Computed values

Crystal  Space group  System  observed  Method  Remark  Result
Mn3Rh  P-4m2  -  Mn3Rh (Pm-3m): ordered moment = 3.5 μB (for Mn, triangular structure, neutron diffraction)  r2SCAN  -  mean density of states in a window of roughly ±0.4 eV centred on E<sub>F</sub> 0.638 states/eV per atom; maximum atom-resolved spin moment 3.339 Bohr magnetons
ordered MoTe<sub>1.25</sub>S<sub>0.75</sub>  Cm  -  -  r2SCAN+rVV10  -  E<sub>f</sub> -0.56 eV atom⁻¹
Ni2TeSe3  R-3m  -  -  r2SCAN+D3(BJ)  -  lattice parameter a 7.097 angstrom; c-axis length 16.56 angstrom; ρ 6.647 g cm⁻³; nearest-neighbor distance averaged over all atoms 2.400 angstrom
Zr<sub>5</sub>S<sub>4</sub>  I4/m  -0.75% (001) biaxial strain  -  PBEsol  -  V/N 19.7 A^3/atom
CCl<sub>2</sub>F<sub>2</sub>  Fdd2  under 4 GPa pressure  -  HSE06+D3  doubtful  CBM effective mass 2.17 m_e
K6OSe2  P-3m1  -  -  HSE06  -  theoretical VBM–CBM gap 2.71 eV
Ti<sub>2</sub>Co<sub>3</sub>Ni<sub>2</sub>Al<sub>3</sub>  P4mm  under 8 GPa pressure  -  PBEsol  -  theoretical VBM–CBM gap 0.00 eV
ordered PbS<sub>0.25</sub>Se<sub>0.25</sub>Te<sub>0.5</sub>  Fmmm  -  -  HSE06  -  E − E(Pmmm ordering) -32.36 meV/atom
C<sub>23</sub>H<sub>11</sub>F<sub>5</sub>O<sub>2</sub>S<sub>2</sub>  P-1  -  -  rVV10  -  softest optical mode frequency at q = 0 (negative if unstable) 35.04 cm^-1
SrAl<sub>2</sub>PbO<sub>6</sub>  R32  -  -  PBEsol  -  V/N 10.7 A^3/atom
HfNi<sub>4</sub>S<sub>4</sub>  I-42m  +0.5% (110) biaxial strain  -  r2SCAN  -  theoretical VBM–CBM gap 0.00 eV
Pt<sub>2</sub>NiCu<sub>3</sub>  C2/m  -  -  TASK  -  mean density of states in a window of roughly ±0.2 eV centred on E<sub>F</sub> 0.498 states/eV per atom
ordered Zn<sub>0.5</sub>Hg<sub>0.5</sub>SnSe<sub>2</sub>  P2/m  -  -  HSE06  -  mean density of states in a window of roughly ±0.2 eV centred on E<sub>F</sub> 0.179 states/eV per atom
SeO3  P-421c  at 4 GPa  SeO3 (P-421c) at ambient pressure: volume = 15.32 Å³/atom (diffraction)  SevenNet-l3i5+D3(BJ) (machine-learned potential)  -  V/N 12.9 A^3/atom
CoPt<sub>2</sub>Ni<sub>5</sub>  I4/mmm  under uniaxial strain of -1.5% in the [001] direction  -  OFR2  -  magnetic moment 0.70 μ_B/atom
Sc2S3  Fddd  -  band gap = 2.8 eV  r2SCAN+D3(BJ)  -  theoretical VBM–CBM gap 1.30 eV